PET-OMat-S (machine-learned potential) gives Al<sub>2</sub>LaO<sub>6</sub>Sc (space group P-3m1) a mean atomic volume of 12 A^3/atom. DFT (PBEsol) predicts that B2 scandium antimonide has a mean atomic volume of 23 A^3/atom. Measurements on ScSb (Fm-3m) find a volume of 25.05 Å³/atom (diffraction). r²SCAN+rVV10 predicts that 2H-tungsten telluride (at a pressure of 3 GPa) has a mean atomic volume of 24 A^3/atom. HSEsol predicts that Fr4K2ICl5 (space group P-3m1) (at 6 GPa) has a computed energy band gap of 4.1 eV. hybrid DFT (HSE06) gives Ba<sub>10</sub>N<sub>4</sub>S<sub>3</sub>Se (space group P1) a compression modulus of 32 GPa. PET-MAD-S 1.6 (machine-learned potential) predicts that CoFeMn<sub>2</sub> (space group Amm2) (biaxially strained by +1% in the (001) plane) has a strain-induced change in total energy of 3.034 meV/atom and an average in-plane stress (tensile positive) of 4.627 GPa. DFT (r2SCAN) gives NiPdPt<sub>2</sub>Zr<sub>4</sub> (space group P1) (ordered, space group P1, 56% unlike pairs) a mean atomic volume of 18 A^3/atom. PET-OMat-S (machine-learned potential) predicts that Co<sub>3</sub>GaNi<sub>2</sub> (space group Cmmm) has a compression modulus of 174 GPa. DFT (LDA) predicts that N<sub>2</sub>S<sub>2</sub>SiV<sub>2</sub> (space group P-6m2) has a mean atomic volume of 11 A^3/atom. DFT (PBEsol) gives Cd<sub>3</sub>Hg<sub>4</sub>S<sub>3</sub>Se<sub>4</sub> (space group R3m) (cell parameters taken from Cd<sub>3</sub>Pb<sub>4</sub>S<sub>3</sub>Se<sub>4</sub>) (remark: doubtful) a DOS within ~0.4 eV of E<sub>F</sub> of 0.420 states/eV per atom. r²SCAN+rVV10 gives Bi4SSeTe4 (space group R3m) a CBM effective mass of 0.22 m0. hybrid DFT (HSE06) gives SrRh2SiGe (space group I4mm) a computed energy band gap of 0.0 eV. MACE-MPA-0 (machine-learned potential) gives PbSn<sub>4</sub> (space group P-3m1) (remark: without LO-TO splitting) a highest phonon wavenumber at q = 0 (without LO–TO splitting) of 87 1/cm. DFT (PBEsol) gives AgS<sub>2</sub>Tm (space group R-3m) a mean atomic volume of 20 A^3/atom. DFT (PBEsol) gives MnMo (space group P4/nmm) (remark: not the ground state) a mean atomic volume of 13 A^3/atom. DFT (r2SCAN) predicts that Cr4CoRh (space group F-43m) has a polycrystalline Poisson's ratio ν (Hill average) of 0.299, an aggregate compressional wave velocity V<sub>P</sub> of 6.908 km s⁻¹, a transverse sound velocity v<sub>t</sub> of the polycrystalline aggregate of 3.697 km s⁻¹ and a θ<sub>D</sub>^el of 541.7 K. DFT (PBEsol) predicts that C<sub>9</sub>Si<sub>5</sub>Sn<sub>2</sub> (space group R3m) has a mean atomic volume of 11 A^3/atom. TPSSh predicts that strontium peroxide (space group Pnma) (ε<sub>biax</sub> = +1.6% in the (001) plane, all other strains zero) has a computed min. direct gap of 4.380 eV and a median optical transition energy of 11.15 eV. PET-OMAD-S (machine-learned potential) gives Ag<sub>6</sub>GaZn (space group P-6m2) a compression modulus of 110 GPa. hybrid DFT (HSE06) gives AlGa<sub>2</sub>N<sub>2</sub>P (space group P6<sub>3</sub>mc) (remark: doubtful: it includes the strain energy of another functional's geometry) a formation energy from the elements of -0.4 eV atom⁻¹. DFT (PBEsol) predicts that CdGeIn<sub>2</sub>P<sub>4</sub> (space group I-42m) has a formation energy from the elements of -0.2 eV atom⁻¹. PET-OMat-S (machine-learned potential) predicts that Ba2P2O5 (space group P4/mmm) has a mean atomic volume of 14 A^3/atom. DFT (r2SCAN) predicts that BaCu<sub>3</sub>O<sub>4</sub> (space group Cmmm) has a lattice parameter along the a axis of 5.518 Å, a cell parameter along the b axis of 10.99 Å, a lattice parameter c of 3.945 Å, a theoretical density of 5.440 g/cm^3, a mean nearest-neighbor separation of 2.032 Å and a distance from barium to the closest atom in its first coordination shell of 2.807 Å. Experiment gives it a = 5.54, b = 10.97, c = 3.94 Å (diffraction, on the paper's own axes). DFT (r2SCAN) gives AlAu<sub>3</sub> (space group I4/mmm) a mean atomic volume of 17 A^3/atom.